Computed values

When GaAl₃AsSb₃ (P3m1) (uniaxial strain ∥ [0001]: +2.4%) is calculated with r²SCAN+SOC, the calculated band gap is 0.0 eV.
When BaBiSbO₆ (P312) is calculated with PBEsol, the mean clamped-ion dielectric constant is 3.981, the average lattice thermal conductivity at 300 K is 4.229 W/m·K, the lattice thermal conductivity κ⊥ (normal to c) at 300 K is 4.957 W/m·K, the phonon thermal conductivity along the c-axis at 300 K is 2.773 W/m·K, the isotopically pure lattice thermal conductivity κ_pure at 300 K, averaged over x, y and z is 4.241 W/m·K and the mean long-wavelength refractive index is 1.995.
We ran HSE06+D3(BJ) on ZrMoS₃Te (P3m1) and found that its E_f is -1.0 eV atom⁻¹.
We ran HSE06 on Ag₂Au₂SnSb (P4mm) and found that its D(E) averaged from about 0.2 eV below to about 0.2 eV above EF is 0.258 states/eV per atom.
When TeI₃ (Cm) (with the lattice vectors of TeBr₃) is calculated with optB88-vdW, the lowest zone-center optical phonon frequency (negative if imaginary) is 35.18 1/cm.
We ran TASK on NaInPbO₄ (I4̄) and found that its reciprocal of the direction-averaged inverse hole effective mass is 1.669 m₀.
We ran r²SCAN+D3(BJ)-ATM on Al₄ZrTiO₁₀ (Amm2) and found that its electron band mass is 3.90 m₀.
When Y₂AlSi₂ (Immm) (-0.5% equibiaxial strain in (001)) is calculated with HISS, the calculated band gap is 0.0 eV.
When LaFeF6 (Fm-3m) (+1.6% biaxial strain in the (110) plane, other dimensions held) is calculated with HSE06, the calculated band gap is 5.2 eV.
When BeCd₂ZnS₄ (R3m) (uniaxial strain ∥ [112̄0]: -2.4%) is calculated with PBEsol, the low-frequency dielectric constant is 10.
We ran PBEsol on HSE06 bands + spin-orbit coupling on TiSiC₂ (R3m) (remark: doubtful) and found that its electron mobility averaged over all directions at 300 K is 83.18 cm2/V·s, its electron mobility in the ab plane at 300 K is 90.86 cm2/V·s, its electron mobility along the c axis at 300 K is 67.80 cm2/V·s, its electron mobility along the stress direction at 300 K is 67.80 cm2/V·s and its mean transverse electron mobility (⊥ to the loading axis, 300 K) is 90.86 cm2/V·s.
When wurtzite indium monoarsenide (P6₃mc) (uniaxial strain ∥ [0001]: +0.8%) is calculated with r²SCAN (remark: without LO-TO splitting), the highest phonon wavenumber at q = 0 (without LO–TO splitting) is 211 1/cm. Experiment gives InAs (P63mc) a highest zone-centre phonon of 217.2 cm⁻¹ (nanostructure, 78 K, Raman scattering).
When K₂PtTe₂ (Immm) is calculated with PBEsol, the atomic volume is 32 Å3/atom.
When La₂InFeO₆ (R3̄) (with the lattice vectors of La₂GaFeO₆) is calculated with optB86b-vdW, the net spin moment is 0.1 μB per atom.
When VRuPtAu (Pmmm) (+1.5% equibiaxial strain in (100)) is calculated with r²SCAN (remark: doubtful), the D(E) averaged from about 0.2 eV below to about 0.2 eV above EF is 0.744 states/eV per atom, the Fermi-surface average of vF is 3.236 10⁵ m/s, the DOS spin polarization near EF is 74.41 %, the largest local spin magnetic moment μ_spin is 1.688 μB, the energy relative to the unstrained structure is 5.385 meV atom⁻¹ and the average in-plane stress (tensile positive) is 3.781 GPa.
When Ga₂BP₃ (I4̄m2) is calculated with HSE12, the calculated band gap is 1.7 eV.
When K₂Pb₂Se₃ (C2/m) is calculated with PBEsol, the atomic volume is 36 Å3/atom.
When RbNbO₃ (rubidium niobate) (R3m) is calculated with r²SCAN, the low-frequency dielectric constant is 20. As measured, RbNbO3 (Amm2) has a static permittivity of 76 (powder, 200 K, dielectric measurement).
When Pb₂Zn₂S₃Se (P3m1) is calculated with PBEsol, the reciprocal of the direction-averaged inverse hole effective mass is 0.579 m₀.
When SrVNO₂ (Ima2) is calculated with r²SCAN, the E_f is -2.3 eV atom⁻¹.
We ran optB88-vdW on Pb₃Zn₂Te₅ (R3m) and found that its atomic volume is 35 Å3/atom.
When Al4BAs3Sb2 (Cm) is calculated with PBEsol, the polycrystalline shear wave velocity is 3.111 km s⁻¹ and the ΘD (elastic) is 362.1 K.
When ordered Ge₀.₅Si₂.₅N₄ (F4̄3m) (uniaxial strain ∥ [111]: -1.6%) is calculated with GFN1-xTB (tight binding), the energy relative to the unstrained structure is 3.387 meV atom⁻¹ and the σ (uniaxial, tension positive) is -7.379 GPa.
When Ag2HgGeS2Te2 (Fmm2) is calculated with LDA (remark: without LO-TO splitting), the highest phonon wavenumber at q = 0 (without LO–TO splitting) is 315 1/cm.
We ran LDA on KNbO3 (Amm2) and found that its E_f is -2.9 eV atom⁻¹. Experiment gives it a formation enthalpy of -1336 kJ/mol (orthorhombic perovskite, powder, 298 K, oxide melt solution calorimetry with thermochemical cycle).
We ran MACE-MPA-0 (machine-learned potential) on Ba₂Ag₃Ga (Pmm2) and found that its lowest zone-center optical phonon frequency (negative if imaginary) is 54.68 1/cm.
We ran r²SCAN on Cd₈S₂Te₅Se (P1) and found that its atomic volume is 32 Å3/atom.
When Hf2Ti3Pt (R-3m) is calculated with MS-B86bl, the D(E) averaged from about 0.2 eV below to about 0.2 eV above EF is 1.240 states/eV per atom.
When ordered Mg₀.₇₅Zn₀.₂₅O (Cmmm) (at 4 gigapascals) is calculated with r²SCAN, the longest O–X distance (X = first-shell neighbor) is 2.118 Å and the volume change is -2.148 %.
When rock-salt barium monotelluride (Fm3̄m) is calculated with HSE06, the calculated band gap is 2.4 eV.
We ran r²SCAN+D3(BJ) on NbSn₂PtTe₈ (P2/m) and found that its E_f is -0.2 eV atom⁻¹.
When SnHg₃ZnS₅ (R3m) is calculated with r²SCAN, the atomic volume is 26 Å3/atom.